First-principles data

When Ti2MoNi in P4/mmm is calculated with PET-OMat-S (machine-learned potential), the minimum optical phonon frequency ω_min at the Γ point (imaginary modes negative) is 117.9 cm⁻¹. We ran PBEsol on ordered Mg0.5Cd0.5O in R3m ((0001) in-plane biaxial strain of +1.2%) (remark: without LO-TO splitting) and found that its highest phonon wavenumber at q = 0 (without LO–TO splitting) is 542 cm⁻¹. When YAgSn2S4 in P2/m (uniaxial [001] strain of +1%) is calculated with TASK, the calculated Eg is 1.37 eV. When ditantalum silicide in P-3m1 ((10-10) in-plane biaxial strain of -1%) is calculated with mBEEF, the cell volume per atom is 16.9 Å^3/atom. We ran r2SCAN+SOC on PdCoO2 delafossite ((10-10) in-plane biaxial strain of -0.8%) and found that its electronic density of states near the Fermi level (within about 0.2 eV) is 0.117 states/eV per atom, its strain energy per atom is 2.024 meV/atom and its direction-averaged in-plane stress σip (positive for tension) is -4.068 GPa. We ran PBEsol on CdGeAsSb in Cc (+1% biaxial strain in the (100) plane) and found that its strain energy per atom is 1.779 meV/atom and its direction-averaged in-plane stress σip (positive for tension) is 1.014 GPa. We ran PBEsol on Cs2CaMgF6 in Fm-3m (remark: without LO-TO splitting) and found that its highest phonon wavenumber at q = 0 (without LO–TO splitting) is 422 cm⁻¹. When CsAuF6 in R-3m (-1% biaxial strain in the (0001) plane) is calculated with PBEsol+D3(BJ), the strain energy per atom is 1.233 meV/atom and the direction-averaged in-plane stress σip (positive for tension) is -0.501 GPa. When La3Y3InGa2Ge3 in C2 ((001) in-plane biaxial strain of +3%) is calculated with r²SCAN, the minimum optical phonon frequency ω_min at the Γ point (imaginary modes negative) is 63.35 cm⁻¹. Measurements on ZnS (P63mc) find a volume of 19.76 Å³/atom (10-layer polytype, diffraction). When 10H-ZnS in P63mc is calculated with PET-OMAD-S (machine-learned potential), the cell volume per atom is 19.2 Å^3/atom. We ran PBEsol on BaSnTeO6 in P-6c2 and found that its Debye characteristic temperature from elastic data is 341.8 K. When Sr2MnO3 in Immm (uniaxial [010] strain of +0.5%) is calculated with HSE06 (remark: doubtful: the k-mesh, or the interpolation on it, may be too coarse), the magnetic moment is 0.61 Bohr magnetons per atom.